Computed values

| crystal | space group | functional | remark | result | experimental value |
|---|---|---|---|---|---|
| Al4Fe3Ir | Pmmm | r2SCAN | - | absolute value of the spin moment μ_S at the Fe site (SOC included) 2.21 μB; net spin magnetic moment including spin–orbit interaction 1.75 μB per formula unit | - |
| CoIrRh6 | P4/mmm | r2SCAN | - | average Bader volume of Co 10.3 Å^3; average Bader volume of Rh 13.8 Å^3; average Bader volume of Ir 15.1 Å^3 | - |
| Sr2AgAu3 | Cm | r2SCAN | - | E_form -0.69 eV/atom | - |
| Ga2O7PbSb2 | R32 | r2SCAN shifted to the HSE06 gap | - | direct absorption onset at α = 1 μm⁻¹ 4.44 eV; computed offset of the absorption onset above the band gap 0.75 eV; direct absorption onset at α = 10 μm⁻¹ 4.47 eV; direct optical absorption coefficient α at λ = 589 nm 0.00 per μm; ideal solar cell efficiency η (thickness L = 0.5 μm, direct absorption) 0.0 % | - |
| niobium dioxide | I41/a | r2SCAN shifted to the HSE06 gap | - | computed offset of the absorption onset above the band gap 0.32 eV; direct absorption onset at α = 10 μm⁻¹ 1.69 eV; direct optical absorption coefficient α at λ = 589 nm 37 per μm; ideal solar cell efficiency η (thickness L = 0.5 μm, direct absorption) 23.2 % | - |
| Ba5O11Ru2 | C2/c | r2SCAN | - | minimum O–O interatomic distance 1.49 angstrom; first-neighbor distance r(Ru–O) 1.88 angstrom; first-neighbor distance r(Ba–O) 2.59 angstrom | - |
| Ru2Si2Tb | I4/mmm | r2SCAN | - | average Bader volume of Tb 16.2 Å^3; average Bader volume of Ru 19.3 Å^3; average Bader volume of Si 14.0 Å^3 | - |
| K2LiO4V | Cmc21 | r2SCAN | - | hole mass along the a-axis 2.0 m_e; hole eff. mass (c direction) 5.4 m_e; m_h* (∥ b) 16 m_e | - |
| NaLiNH | Pnma | r2SCAN | - | mean atomic volume 11.3 Å³/atom | - |
| Pt6CuGa2 | P42/mnm | r2SCAN | - | reflectivity at 450 nm 54 %; reflectivity at 550 nm 60 %; reflectivity at 633 nm 64 %; reflectivity at 650 nm 65 % | - |
| As4SbY5 | I4/m | r2SCAN+rVV10 | - | unscreened Drude plasma energy 1.97 eV; lowest plasmon energy 16.14 eV; fraction of incident sunlight absorbed by an opaque specimen 62 %; visible light transmission (VLT) through a 10 nm film 39 %; spectral width of the hyperbolic regime 0.00 eV; average interband contribution to Im(ε) in the 800–2500 nm range 6.8 | - |
| F2Li5PSe4 | Amm2 | r2SCAN shifted to the HSE06 gap | - | RI (long-wavelength limit) 2.14; high-frequency dielectric constant 4.58; RI at 589 nm 2.27; long-wavelength birefringence 0.087; double refraction for 589 nm light 0.148; direct absorption onset at α = 1 μm⁻¹ 2.74 eV | - |
| AgCsHgS2 | Cmme | r2SCAN+rVV10 | - | V_zz(Cs) -1.59 ×10²¹ V/m²; (V_xx − V_yy)/V_zz at the Cs site 0.42; absolute value of eQV_zz/h at the cesium nucleus 0.132 MHz; highest nuclear quadrupole resonance frequency of cesium 0.028 MHz; V_zz(Ag) -25.2 ×10²¹ V/m²; (V_xx − V_yy)/V_zz at the Ag site 0.25 | - |
| CdO2Rb2 | Pbcn | r2SCAN | - | hydrostatic pressure coefficient of the energy gap 64.2 meV/GPa; computed derivative of the band gap with respect to ln V -2.73 eV; computed a_V (lowest direct gap) -2.26 eV; bulk modulus −V(∂P/∂V) 42.5 GPa | - |
| Ga5Ti5Zn2 | C2/m | r2SCAN | - | mean atomic volume 15.6 Å³/atom | - |
| AlNY3 | Cmcm | r2SCAN | - | mean net atomic charge of Y from Bader analysis 1.39 e; mean net atomic charge of Al from Bader analysis -2.11 e; mean net atomic charge of N from Bader analysis -2.05 e | - |
| In2PmTbTe4 | P2/m | r2SCAN+rVV10 | - | mean atomic volume 33.9 Å³/atom | - |
| Br12Cs3Pu4 | Im-3 | r2SCAN+U | - | volume magnetization μ_0M 0.33 T; degree of spin polarisation at the Fermi energy 100 % | - |
| TlCu(SO4)(OH) | P21/m | r2SCAN+U+rVV10 | - | thallium 6s occupation number per atom 1.8; barycentre of the filled part of the Tl 6s band referenced to the valence band edge E_v -2.42 eV; thallium 6p occupation number per atom 0.6; barycentre of the filled part of the Tl 6p band referenced to the valence band edge E_v -3.65 eV; copper 3d occupation number per atom 9.2; barycentre of the filled part of the Cu 3d band referenced to the valence band edge E_v -3.19 eV | - |
| As2Sc3Te | P63/mmc | r2SCAN | - | spectral width of the hyperbolic regime 0.37 eV; average interband contribution to Im(ε) in the 800–2500 nm range 13 | - |
| CuF6Sr | P-1 | r2SCAN | - | average electron effective mass 5.20 m_e | - |
| F9HgRb3Zn2 | P-3m1 | HSE06 | - | computed band gap 4.24 eV | - |
| AlCa2Ni4Si3 | P-4m2 | r2SCAN | - | mean atomic volume 15.3 Å³/atom | - |
| In4Sb3Se | I-42m | r2SCAN+rVV10 | - | density of states at the Fermi energy 0.26 per eV per atom | - |
| Br4Tl2Zn | P21/m | r2SCAN+rVV10 | - | splitting of the top two valence bands 0.04 eV | - |
| Ag3B6O10I | Pnma | r2SCAN | - | mean atomic volume 13.2 Å³/atom | volume = 13.04 Å³/atom (293 K, diffraction) |
| Ag3CaO12Rh4 | Im-3 | r2SCAN | - | imaginary part of the dielectric constant due to interband transitions at 3 eV 7.6; imaginary part of the dielectric constant due to interband transitions at 5 eV 5.2 | - |
| C8H7N3OS | P21/c | r2SCAN+rVV10 | - | electron effective mass along the b axis 1.0 m_e; effective electron mass at 17° to the c direction 2.6 m_e; electron effective mass m* along a direction tilted 17° from the reciprocal axis a* 6.6 m_e | - |
| AgInTi4 | Cmmm | r2SCAN | - | imaginary part of the dielectric constant due to interband transitions at 0.5 eV 47; imaginary part of the dielectric constant due to interband transitions at 0.75 eV 46; imaginary part of the dielectric constant due to interband transitions at 1 eV 38; imaginary part of the dielectric constant due to interband transitions at 1.25 eV 37; imaginary part of the dielectric constant due to interband transitions at 1.5 eV 38; imaginary part of the dielectric constant due to interband transitions at 2 eV 24 | - |
| AsBiPd4 | C2/c | r2SCAN | - | L* 78; colour parameter a* 1; colour coordinate b* 3; C* (CIELAB color) 3 | - |
| Ti5Al3 | Cmmm | r2SCAN | metallic, and in good metals electrons carry most of the heat | K/G 1.66; longitudinal sound velocity 6.92 km s⁻¹; S-wave velocity V_S 4.00 km s⁻¹; Debye sound velocity v_D 4.44 km s⁻¹; Debye temperature θ_D 520 K; κ_min 1.3 W m⁻¹ K⁻¹ | - |
| Co2IrSb6 | P-31m | r2SCAN | - | V_zz(Co) 2.12 ×10²¹ V/m²; (V_xx − V_yy)/V_zz at the Co site 0.00; absolute value of eQV_zz/h at the cobalt nucleus 21.5 MHz; highest nuclear quadrupole resonance frequency of cobalt 4.61 MHz; V_zz(Sb) 28.4 ×10²¹ V/m²; (V_xx − V_yy)/V_zz at the Sb site 0.26 | - |